With r2SCAN+rVV10, we obtain for Ba2BS6 (space group P21/c) a mh at 5° to [001] of 3.6 mₑ, a b-axis hole effective mass of 7.3 mₑ and an effective mass of holes at 5° to the bc-plane normal of 8.5 mₑ. Calculations on SrMgAgZn (space group R3m) with DFT (r2SCAN) yield a ħω_p of 5.54 eV, an rms Fermi velocity ⟨v_F²⟩^(1/2) of 7.65 ×10⁵ m/s, an electrical resistivity times electron MFP of 13.5 ×10⁻¹⁶ Ω m², a ħω_p,min of 4.34 eV, a maximum Drude plasma frequency of 6.05 eV and a figure of merit ρλ along the optimal transport axis of 11.9 ×10⁻¹⁶ Ω m². Calculations on Rb3HI2 (space group P-3m1) with r2SCAN+rVV10 shifted to the HSE06 gap yield a direct optical absorption onset E_onset at 1 μm⁻¹ of 4.55 eV, a theoretical excess of the optical onset over the energy gap of 0.24 eV, a direct optical absorption onset E_onset at 10 μm⁻¹ of 4.75 eV, a direct-transition absorption coefficient α(589 nm) of 0.00 per μm and an ideal solar cell efficiency for a 0.5 μm thick absorber with direct absorption only of 0.0 %. Calculations on MgRh2Bi (space group I4/mmm) with DFT (r2SCAN) yield a width of the hyperbolic region of 0.00 eV and an interband ε2 averaged over 800–2500 nm of 26. With r2SCAN+U, we obtain for Ba2MgMo4O10(SeO3)4 (space group P1) an effective mass of holes in a direction inclined at 7° to [10−1] of 29 mₑ. Calculations on ZrIr4Ga3 (space group P4/mmm) with DFT (r2SCAN) yield an interband ε2 averaged over 800–2500 nm of 19. With hybrid DFT (HSE06), we obtain for Fe2V3O8 (space group Cmc21) a theoretical bandgap energy of 1.7 eV. With DFT (r2SCAN), we obtain for YSc3Mg2 (space group P4/mmm) a D(EF) of 1.04 per eV per atom. With DFT (r2SCAN), we obtain for Zr4Cu2O (space group Fd-3m) a mean atomic volume of 16 A^3/atom. Calculations on Y2Rh4InGe3 (space group P-4m2) with DFT (r2SCAN) yield a dNN(Rh–Ge) of 2.38 Å, a dNN(Rh–In) of 2.61 Å and a dNN(Y–Rh) of 3.15 Å. Calculations on Rb2CePmSe4 (space group P2/m) with r2SCAN+rVV10 yield a net magnetisation (Pm-4f moments not included) of 0.00 μB per formula unit. Calculations on Na4IrO4 (space group I4/m) with DFT (r2SCAN) yield an energy separation to the next valence band of the same spin of 0.50 eV. Calculations on BaCuCrTe3 (space group Cmcm) with r2SCAN+rVV10 yield a total magnetic moment per atom of 0.5 μ_B/atom. Calculations on Sr2AgZn4Ga3 (space group P-4m2) with DFT (r2SCAN) yield an average Sr Bader charge of 1.38 e, an average Ag Bader charge of -0.50 e, an average Zn Bader charge of -0.21 e and an average Ga Bader charge of -0.47 e. With r2SCAN+rVV10, we obtain for TlPbPSe4 (space group Pna21) an electron effective mass along b of 0.36 mₑ, a conduction-band effective mass along a of 0.41 mₑ and an electron effective mass along c of 0.46 mₑ. With DFT (r2SCAN), we obtain for Hf2TiRu (space group P4/mmm) a per-atom electron population of the occupied Hf(5d) states of 3.0, a band center ε_5d − EF of occupied Hf states of -2.09 eV, a per-atom electron population of the occupied Ti(3d) states of 2.9, a band center ε_3d − EF of occupied Ti states of -1.07 eV, a per-atom electron population of the occupied Ru(4d) states of 7.4 and a band center ε_4d − EF of occupied Ru states of -2.71 eV. Calculations on Ba2EuNpO6 (space group P21/c) with DFT (r2SCAN) yield a magnitude of ms(Eu) with SOC of 6.24 μ_B, a magnitude of ms(Np) with SOC of 1.27 μ_B and a total spin magnetization with SOC of 5.05 μB per formula unit. Calculations on CuNiF4 (space group Pc) with r2SCAN+U yield a formation energy relative to the convex hull of 17 meV per atom and a ρ_calc of 4.94 g/cm3. Calculations on Cu2MnSnSeS3 (space group Cm) with r2SCAN shifted to the HSE06 gap yield a theoretical excess of the optical onset over the energy gap of 0.04 eV, a direct optical absorption onset E_onset at 10 μm⁻¹ of 2.17 eV, a direct-transition absorption coefficient α(589 nm) of 8.6 per μm and an ideal solar cell efficiency for a 0.5 μm thick absorber with direct absorption only of 32.0 %. With DFT (r2SCAN), we obtain for LaNiCuAl (space group R3m) an unscreened Drude plasma frequency ħω_p of 4.63 eV, a smallest principal Drude plasma energy ħω_p of 3.21 eV, a lowest bulk plasmon energy of 12.67 eV, a plasmonic figure of merit −ε′/ε″ at 633 nm of 0.41, an opaque-surface solar absorptance α_sol of 39 % and a VLT (10 nm film) of 33 %. With r2SCAN+SOC, we obtain for CaHf4N6 (space group Cmcm) a r2SCAN+SOC band gap of 1.03 eV. Calculations on Ti3MnRh2Ga3 (space group P-62m) with DFT (r2SCAN) yield an average Bader volume of Ti of 10.2 Å^3, an average Bader volume of Mn of 15.8 Å^3, an average Bader volume of Rh of 18.9 Å^3 and an average Bader volume of Ga of 15.1 Å^3. Calculations on Mn2Ir9Zn (space group P4/mmm) with DFT (r2SCAN) yield a Zn quadrupolar coupling constant CQ (absolute value) of 2.49 MHz and a highest nuclear quadrupole resonance frequency of zinc of 0.747 MHz. With r2SCAN+rVV10, we obtain for K4Ce3BiSe8 (space group R-3m) a spin splitting between the valence band edges of 0.03 eV and a CBM offset between the two spin channels of 0.07 eV. Calculations on Li2Cd3Br8 (space group C2/m) with r2SCAN+rVV10 shifted to the HSE06 gap yield a zero-frequency electronic refractive index of 1.91, an ε∞ of 3.66, a n(589 nm) of 1.96, a birefringence Δn at long wavelengths of 0.013, a birefringence at a wavelength of 589 nm of 0.013 and an Abbe value of 27. With DFT (r2SCAN), we obtain for Ca3LaGa2 (space group Pmc21) a ħω_p of 1.73 eV, an rms Fermi velocity ⟨v_F²⟩^(1/2) of 2.00 ×10⁵ m/s, an electrical resistivity times electron MFP of 36.2 ×10⁻¹⁶ Ω m², a ħω_p,min of 1.48 eV, a maximum Drude plasma frequency of 1.89 eV and a figure of merit ρλ along the optimal transport axis of 30.8 ×10⁻¹⁶ Ω m². As measured, U2Co6Al19 (C2/m) has a volume of 15.50 Å³/atom (diffraction). With DFT (r2SCAN), we obtain for U2Co6Al19 (space group C2/m) a mean atomic volume of 15 A^3/atom. With DFT (r2SCAN), we obtain for LiMg2Ga (space group Fm-3m) an Im ε_inter at ħω = 0.5 eV of 20, an Im ε_inter at ħω = 0.75 eV of 3.0, an Im ε_inter at ħω = 1 eV of 0.75, an Im ε_inter at ħω = 1.25 eV of 12, an Im ε_inter at ħω = 1.5 eV of 51 and an Im ε_inter at ħω = 2 eV of 66. Calculations on CaMnAgP (space group P4/nmm) with DFT (r2SCAN) yield a principal component of the electric field gradient at the calcium site of -1.54 ×10²¹ V/m², an EFG asymmetry (Ca) of 0.00, a Ca quadrupolar coupling constant CQ (absolute value) of 1.52 MHz, a highest nuclear quadrupole resonance frequency of calcium of 0.326 MHz, a principal component of the electric field gradient at the manganese site of 1.40 ×10²¹ V/m² and an EFG asymmetry (Mn) of 0.00. With r2SCAN+U, we obtain for Zn3Fe2Al4O12 (space group C2/m) a dE_g/dP of -6.5 meV/GPa, a theoretical band gap volume deformation potential of 1.30 eV, a normalized volume derivative of the magnetic moment, (V/M)(dM/dV) of 0.03 and a K of 201 GPa. With r2SCAN+rVV10, we obtain for Rb2NaLuBr6 (space group Fm-3m) a dNN(Lu–Br) of 2.71 Å, a dNN(Na–Br) of 2.81 Å and a dNN(Rb–Br) of 3.90 Å. Calculations on Li4ZnReO6 (space group C2) with r2SCAN shifted to the HSE06 gap yield a direct optical absorption onset E_onset at 10 μm⁻¹ of 1.68 eV, a direct-transition absorption coefficient α(589 nm) of 32 per μm and an ideal solar cell efficiency for a 0.5 μm thick absorber with direct absorption only of 23.1 %.